First-principles data

In the lab, AlSb (zincblende, F-43m) shows a formation enthalpy of -50.2 kJ/mol (300 K). We ran DFT (PBEsol) on wurtzite aluminium antimonide (P6₃mc) and found that its formation energy per atom is -0.11 eV atom⁻¹. We ran vdW-DF-C09 on BaSrIrO4 (I4mm) (remark: doubtful: it includes the strain energy of another functional's geometry) and found that its formation energy per atom is -2.37 eV atom⁻¹. As measured, CdTe (F-43m) has a formation enthalpy of -24.3 kcal/mol (298 K). We ran TPSS on wurtzite cadmium(II) telluride and found that its formation energy per atom is -0.41 eV atom⁻¹. When Pd3Fe (Pm-3m) is measured, the formation enthalpy is -63.99 kJ/mol (high-temperature direct synthesis calorimetry). When L12 Pd₃Fe is calculated with DFT (PBE), the formation energy per atom is -0.10 eV atom⁻¹. We ran PET-OMat-S (machine-learned potential) on trigonal Au₅Ag₃Sn₈ (P3̄m1) and found that its formation energy per atom is -0.14 eV atom⁻¹. We ran DFT (PBE) on Ti3C2Sn MAX phase (P63/mmc) (remark: doubtful: it includes the strain energy of another functional's geometry) and found that its formation energy per atom is -0.82 eV atom⁻¹. We ran PET-OMat-S (machine-learned potential) on monoclinic Sb₃AgSn (Cm) and found that its formation energy per atom is 0.18 eV atom⁻¹. When trigonal Cd₃Mg₃SSe₅ (P3m1) is calculated with PBE+D3, the formation energy per atom is -0.96 eV atom⁻¹.